Calculated properties

[PBE] Ho-211 (BaHo2CuO5) (remark: of the electrons alone, at long wavelengths): RI = 2.54, refractive index anisotropy (Δn) = 0.526
[RPBE] AgNbO3 [Pbcm]: lattice parameter a = 5.786 Å, b = 5.831 Å, length of lattice vector c = 15.702 Å; vs measured: a = 5.546, b = 5.603, c = 15.636 Å (292 K, diffraction, on the paper's own axes)
[HSE06] orthorhombic silicon diselenide [Ibam, orthorhombic]: formation energy per atom = -0.54 eV/atom; vs measured: formation enthalpy -180 kJ/mol (298 K, thermochemical tables)
[mTASK] CsCl-type cesium bromide, on the r2SCAN+rVV10 structure: theoretical lowest direct bandgap = 7.75 eV; vs measured: band gap 7.3 eV
[B3LYP] chromium(II) orthosilicate [Fddd, orthorhombic]: formation energy per atom = -2.47 eV/atom
[PBE0] corundum-type Mg4Ta2O9 (remark: the highest polar mode's): ν_TO(Γ) = 777 1/cm
[LDA] chalcopyrite AgInSe2 [I-42d]: lattice parameter a = 5.986 Å, length of lattice vector c = 11.766 Å; vs measured: a = 6.102, c = 11.69 Å (chalcopyrite, 298 K)
[HSEsol] wittichenite BiCu3S3 (remark: the highest of several in any direction): ω_LO(Γ) = 358 1/cm
[revTPSS] Heusler Ni2NbGa: lattice parameter a = 5.912 Å; vs measured: a = 5.956 Å (experimental value quoted from Waki et al.)
[r2SCAN+D4] colquiriite LiCAF: theoretical band gap E_g = 8.87 eV; vs measured: band gap 12.65 eV (Li2ZrF6 type)
[HSEsol] δ-AuSn: lattice parameter a = 4.321 Å, length of lattice vector c = 5.537 Å; vs measured: a = 4.32 Å (NiAs type)
[B3LYP] FeI2 [P-3m1] (remark: it relaxed far from the starting structure): lattice parameter a = 4.177 Å, length of lattice vector c = 9.903 Å; vs measured: a = 4.04, c = 6.75 Å (CdI2 type)
[RPBE] diiron phosphide [P-62m, hexagonal]: lattice parameter a = 5.848 Å, length of lattice vector c = 3.450 Å; vs measured: a = 5.867, c = 3.458 Å (diffraction)
[rVV10] SrMgF4 [P21]: formation energy per atom = -3.90 eV/atom
[r2SCAN+rVV10] alpha-As2Te3 [C2/m]: c33 = 43.2 GPa, c44 = 35.7 GPa, c66 = 10.5 GPa
[PBE0] α-Mg3Bi2 [P-3m1]: K_0 = 41 GPa; vs measured: bulk modulus 38.4 GPa (resonant ultrasound spectroscopy)
[r2SCANh] ε-FeSi [P213]: spin magnetic moment of Fe = 1.75 μB
[r2SCANh] cobalt carbonate [R-3c, rhombohedral]: spin magnetic moment of Co = 2.63 μB
[r2SCANh] Na2MnGe2Se6 [I4/mcm, tetragonal]: spin magnetic moment of Mn = 4.39 μB
[revPBE+D3] chalcopyrite cadmium tin phosphide [I-42d, tetragonal]: static relative permittivity = 14.4; vs measured: static permittivity 11.8 (chalcopyrite, 300 K, unpolarized, infrared)
[MS2] CdSb [Pbca]: average volume per atom = 28.5 Å³ per atom; vs measured: volume 28.46 Å³/atom (diffraction)
[HSE06] delafossite LaCuO2 [R-3m]: theoretical lowest direct bandgap = 3.97 eV
[OFR2] rhodium triarsenide [Im-3, cubic]: lattice parameter a = 8.467 Å; vs measured: a = 8.453 Å (CoAs3 type (D02))
[AM05] rutile magnesium fluoride: theoretical lowest direct bandgap = 6.97 eV; vs measured: band gap 12.0 eV
[rev-vdW-DF2] cobalt phosphorus trisulfide [C2/m, monoclinic]: longitudinal velocity of sound = 4.27 km/s, v_T = 2.20 km/s, Debye temperature = 243 K
[r2SCAN] spinel sodium molybdate: theoretical lowest direct bandgap = 4.86 eV; vs measured: optical gap 4.57 eV (absorption edge from [F(R)hv]^2 plot, UV-Vis diffuse reflectance)
[PBE0] L12 scandium trialuminide: lattice parameter a = 4.086 Å; vs measured: a = 4.103 Å (L12 ordered cubic, 300 K)
[r2SCAN] α-zirconium [P6_3/mmc, hexagonal]: lattice parameter a = 3.247 Å, length of lattice vector c = 5.151 Å; vs measured: a = 3.23, c = 5.15 Å (hcp, polycrystal, 97.6% purity, textured)
[PBE] Rh2Si [Pnma]: average volume per atom = 13.4 Å³ per atom
[BEEF-vdW] iridium disulfide [Pnma, orthorhombic]: formation energy per atom = -0.36 eV/atom; vs measured: formation enthalpy -34.6 kcal/mol (298 K)
[PBE] rutile zinc fluoride (remark: the highest of several in any direction): ω_LO(Γ) = 464 1/cm
[LDA] cesium silver antimony chloride double perovskite: theoretical band gap E_g = 0.96 eV